Calculated properties

Compound	Space group	Functional	Remark	Result	experimental value
Zn<sub>4</sub>Mg<sub>2</sub>GeO<sub>8</sub>	I4/mmm	GGA-PBEsol	-	average electronic part of the relative permittivity 4.192; mean long-wavelength refractive index 2.047	-
rhombohedral NbNaO<sub>3</sub>	R3c	GGA-PBEsol	-	average electronic part of the relative permittivity 5.372; mean long-wavelength refractive index 2.318; linear birefringence (e-ray index minus o-ray index) -0.070	-
Y<sub>4</sub>SeS<sub>7</sub>	P1	GGA-PBEsol	-	average electronic part of the relative permittivity 7.483; mean long-wavelength refractive index 2.735	-
Mg<sub>2</sub>GeO<sub>4</sub>	P-3m1	GGA-PBEsol	-	average electronic part of the relative permittivity 3.211; mean long-wavelength refractive index 1.792; linear birefringence (e-ray index minus o-ray index) 0.070	Mg2GeO4 (Fd-3m): refractive index = 1.769 (powder, at 589 nm, grain immersion in white light)
Al<sub>5</sub>PSbAs<sub>3</sub>	Cm	GGA-PBEsol	doubtful	average electronic part of the relative permittivity 9.982; mean long-wavelength refractive index 3.159	-
SrBaSO	I-4m2	GGA-PBEsol	-	average electronic part of the relative permittivity 4.662; mean long-wavelength refractive index 2.159	-
Al<sub>3</sub>Ga<sub>5</sub>Se<sub>7</sub>S	P3m1	EV93	doubtful	average electronic part of the relative permittivity 6.359; mean long-wavelength refractive index 2.522	-
AlLiKCsH<sub>6</sub>	F-43m	GGA-PBEsol	-	average electronic part of the relative permittivity 3.957; mean long-wavelength refractive index 1.989; linear birefringence (e-ray index minus o-ray index) 0.000	-
Al<sub>2</sub>Si<sub>2</sub>S<sub>3</sub>O<sub>3</sub>	P1	r2SCAN+D4	-	average electronic part of the relative permittivity 4.898; mean long-wavelength refractive index 2.213	-
WNa<sub>2</sub>O<sub>4</sub>	R-3	GGA-PBEsol	-	average electronic part of the relative permittivity 2.320; mean long-wavelength refractive index 1.523; linear birefringence (e-ray index minus o-ray index) 0.005	WNa2O4 (Fd-3m): refractive index = 1.679 (powder, at 589 nm, grain immersion)
Zn<sub>2</sub>CaRb<sub>2</sub>Se<sub>2</sub>S<sub>2</sub>	Cm	r2SCAN+D4	-	average electronic part of the relative permittivity 4.336; mean long-wavelength refractive index 2.082	-
Mg<sub>2</sub>KCsSbAs	Imm2	GGA-PBEsol	doubtful	average electronic part of the relative permittivity 7.476; mean long-wavelength refractive index 2.734	-